Simulation summary

Q: What does PBEsol give for Ni substituting for W in W in Im-3m (1 in 32)?
A: The density of states within about 0.4 eV of the Fermi level is 0.542 states/eV per atom.

Q: What does PBEsol give for a Li_Ni center (next to 4 Mn and 8 Ni) in MnFePtNi5 in P4/mmm (doped with 10% lithium)?
A: The density of states within about 0.4 eV of the Fermi level is 0.845 states/eV per atom, the spin polarisation near the Fermi level is -18.28 %, the net spin moment of the cell is 18.25 μB and the largest spin moment on one atom is 3.321 μB.

Task: estimate the PBEsol result for ZrTiCSe in R3m.
Answer: density of states within about 0.4 eV of the Fermi level 0.378 states/eV per atom

Task: estimate the PBE result for N substituting for C (next to 1 Hf and 3 Mo) in Hf2MoSiC4 in P3m1 (1 in 16).
Answer: density of states within about 0.4 eV of the Fermi level 0.298 states/eV per atom

Q: What does RPBE give for CsTiI2Cl in P4/mmm?
A: The density of states within about 0.4 eV of the Fermi level is 0.535 states/eV per atom, the spin polarisation near the Fermi level is 99.57 % and the largest spin moment on one atom is 1.631 μB.

Q: What does PBEsol give for CeRu2Si2 in I4/mmm (remark: doubtful)?
A: The density of states within about 0.4 eV of the Fermi level is 1.319 states/eV per atom.

Q: What does LDA give for Cs2TaCl6 in Fm-3m (remark: doubtful: the average over energy may be far from the value at the Fermi level itself, and can even change the other way)?
A: The density of states within about 0.4 eV of the Fermi level is 0.549 states/eV per atom.

Task: estimate the SCAN result for a V_Co[0] center in NiCoSi4 in R-3m (simulation box of 24 atoms).
Answer: density of states within about 0.4 eV of the Fermi level 0.241 states/eV per atom

Q: What does r2SCAN give for bcc tantalum metal?
A: The density of states within about 0.4 eV of the Fermi level is 1.211 states/eV per atom, the Drude plasma energy (mean over directions) is 9.098 eV and the resistivity times mean free path, ρλ (mean over directions) is 4.224 10⁻¹⁶ Ω m².
Experiment gives Ta (Im-3m) a plasma energy of 7.2 eV (295 K, Drude fit).

Q: What does r2SCAN give for a Cd_In center in ε-Au3In (doped with 12.5% cadmium)?
A: The density of states within about 0.4 eV of the Fermi level is 0.284 states/eV per atom.

Task: estimate the PBEsol result for a V_Ni[0] center in RuPd2NiGe2 in P-4m2 (simulation box of 24 atoms).
Answer: density of states within about 0.4 eV of the Fermi level 0.533 states/eV per atom

Task: estimate the PBEsol result for an As_S center (site 5 of 8) in NbWMo2S8 in P1 (1-in-24 replacement) (remark: doubtful).
Answer: density of states within about 0.4 eV of the Fermi level 0.296 states/eV per atom

Q: What does PBE give for Ta2TiVO8 in Cm?
A: The density of states within about 0.4 eV of the Fermi level is 0.316 states/eV per atom, the spin polarisation near the Fermi level is 56.29 % and the largest spin moment on one atom is 2.166 μB.

Task: estimate the r2SCAN result for Al substituting for Ge (site 4 of 4) in Pt2GeSi in Pm (1 in 8) (remark: doubtful: the average over energy may be far from the value at the Fermi level itself, and can even change the other way).
Answer: density of states within about 0.4 eV of the Fermi level 0.231 states/eV per atom

Q: What does PBE give for Si7C in Amm2?
A: The density of states within about 0.4 eV of the Fermi level is 0.110 states/eV per atom.

Q: What does r2SCAN+rVV10 give for Hf substituting for Ta (8-fold site) in Ta2Se in P4/nmm (1 in 16)?
A: The density of states within about 0.4 eV of the Fermi level is 0.453 states/eV per atom.